First-principles data

Calculations on rock-salt TaC (No. 225) with optB88-vdW yield a V/N of 11 A^3/atom. Experimentally, it has a volume of 11.04 Å³/atom (diffraction).

With PET-OMat-S (machine-learned potential), we obtain for lonsdaleite (C) (under biaxial strain of -3% in the (10-10) plane) a V/N of 5 A^3/atom. Measurements on unstrained C (P63/mmc) find a volume of 5.56 Å³/atom (diffraction).